First-principles data

Task: estimate the DFT-r2SCAN result for Ti₂TaSb [P4/mmm, tetragonal].
Answer: density of states within about 0.2 eV of the Fermi level 0.700 states/eV per atom, mean Fermi velocity 3.519 10⁵ m/s, Drude plasma energy (mean over directions) 3.855 eV, Drude plasma energy (in the basal plane) 3.638 eV, Drude plasma energy (along c) 4.257 eV and resistivity times mean free path, ρλ (mean over directions) 13.54 10⁻¹⁶ Ω m²

Task: estimate the DFT-HSE06 result for LiAlSe₂ [P4̄m2, tetragonal].
Answer: computed smallest direct gap 3.329 eV
As measured, LiAlSe2 (Pna21) has a band gap of 3.6 eV (powder, optical band gap).

Task: estimate the AM05 result for CsLiSeO₄ [F4̄3m, cubic].
Answer: computed smallest direct gap 4.081 eV

Task: estimate the N12 result for HfCuGaAl [Pmmm].
Answer: volume 16 Å³/atom

Q: What does MACE-MPA-0 (machine-learned potential) give for MnCo3Ni [Cm]?
A: The bulk modulus is 155 GPa.

Task: estimate the DFT-HSE06 result for CsYW₂O₈ [P3̄m1, trigonal].
Answer: electron effective mass 1.11 m_e

Task: estimate the DFT-PBEsol result for N₂H₈AtCl [F4̄3m, cubic] (at 6 GPa).
Answer: volume 10 Å³/atom

Task: estimate the PET-MAD-S 1.6 (machine-learned potential) result for Al2BiSe [R-3m].
Answer: elastic constant C44 34.65 GPa, Poisson's ratio (Hill average) 0.316, longitudinal speed of sound in a polycrystal 4.026 km/s, transverse speed of sound in a polycrystal 2.087 km/s and elastic Debye temperature 245.2 K

Q: What does DFT-PBEsol give for Ba₂InO₃F [P4/nmm, tetragonal] (+1% biaxial strain in the (001) plane)?
A: The volume is 17 Å³/atom.

Task: estimate the HISS result for Mo₅Al [Cmmm, orthorhombic] (on the lattice of Nb5Al).
Answer: computed band gap 0.0 eV

Q: What does DFT (LDA) give for NbRhGe [F4̄3m, cubic] (+1% uniaxial strain along [110])?
A: The computed band gap is 0.6 eV.

Q: What does rVV10 give for Nb3VNi8 [Immm] (remark: doubtful: it includes the strain energy of another functional's geometry)?
A: The formation energy is -0.2 eV/atom.